vacancy-ordered double perovskite cesium platinum iodide ((111) plane strained biaxially by +1.5%) was studied in optB88-vdW, where its volume equals 40.2 Å³ per atom. As measured, unstrained Cs2PtI6 (Fm-3m) has a volume of 38.59 Å³/atom (diffraction).
C₁₈H₄Cl₄N₄S₄ (P1̄) (under an applied pressure of 0.5 GPa) was studied in rVV10 (remark: doubtful: the cell isn't fully relaxed), where its volume equals 13.0 Å³ per atom. As measured, C18H4Cl4N4S4 (P-1) at ambient pressure has a volume of 13.47 Å³/atom (93 K, diffraction).
vanadium monosulfide (VS) (P6₃mc) was studied in r²SCAN, where its volume equals 20.5 Å³ per atom. In experiments on VS (P63/mmc), the volume is 14.21 Å³/atom (diffraction).
ErMoN2 (R-3m) was studied in MACE-MPA-0 (machine-learned potential) (remark: not the ground state), where its volume equals 11.8 Å³ per atom.
Ga₆P₂AsSb₃ (P3m1) was studied in PBEsol, where its volume equals 24.7 Å³ per atom.
Within r²SCAN, In₃As₂Sb (P3̄m1) (uniaxial strain ε = +1.2% along [0001]) is found to have a volume of 24.9 Å³ per atom.
Within PBEsol, PtPdCu3 (Imm2) is found to have a volume of 12.9 Å³ per atom.
Within r²SCAN, Sr4Al2Ge2AsP (Pm) is found to have a volume of 29.3 Å³ per atom.
Within PBEsol, Au₆Si (R3̄m) is found to have a volume of 16.8 Å³ per atom.
Within PET-OMAD-S (machine-learned potential), CuSrGe (P6₃/mmc) is found to have a volume of 22.6 Å³ per atom.
SnS (Pm-3m) was studied in PET-OMAD-S (machine-learned potential), where its volume equals 21.0 Å³ per atom. When SnS (Pnma) is measured, the volume is 24.19 Å³/atom (diffraction).
Within PBEsol, Zn2GeO4 (I-42d) is found to have a volume of 12.0 Å³ per atom. In experiments on Zn2GeO4 (R-3), the volume is 13.41 Å³/atom (diffraction).
Within r2SCAN+D4, C16H8F6O6S2 (P-1) (at 3 GPa) is found to have a volume of 9.6 Å³ per atom. Experiment gives C16H8F6O6S2 (P-1) at ambient pressure a volume of 11.34 Å³/atom (100 K, diffraction).
Co2Pt (P-3m1) (+1% biaxial strain in the (0001) plane) was studied in MEAM (force field), where its volume equals 12.9 Å³ per atom.
LaAgRb₂Cl₆ (Fm3̄m) ((110) plane strained biaxially by +1.5%) was studied in r²SCAN, where its volume equals 32.7 Å³ per atom.
NbPt2Al5 (I4/mmm) was studied in SCAN+rVV10, where its volume equals 15.0 Å³ per atom.